Calculated properties

Within PBEsol, orthorhombic NaLiGa₂Se₄ (C222₁) is found to have a V/N of 25.5 Å³ per atom.
Within PBE, LiRu2CuO6 (R32) is found to have a V/N of 10.2 Å³ per atom.
Within PBE, Ba2TiVS6 (P-3m1) is found to have a V/N of 22.8 Å³ per atom.
monoclinic Zr₄Ti₃N₇ (C2/m) (+1% (001) biaxial strain) was studied in MACE-MPA-0 (machine-learned potential), where its V/N equals 11.3 Å³ per atom.
triclinic K₄PbO₄ (P1̄) (P = 0.5 GPa) was studied in r2SCAN, where its V/N equals 20.6 Å³ per atom. Experiment gives K4PbO4 (P-1) at ambient pressure a volume of 20.79 Å³/atom (diffraction).
Within LDA, trigonal Zn₂SeTe (P3m1) is found to have a V/N of 24.1 Å³ per atom.
hexagonal BaAlGe (P6̄m2) (+0.75% (0001) biaxial strain) was studied in r2SCAN, where its V/N equals 28.7 Å³ per atom.
Within PBEsol, cubic Hf₄Ni₇Ge₆ (Im3̄m) (+1.6% axial strain in the [001] direction) is found to have a V/N of 14.1 Å³ per atom.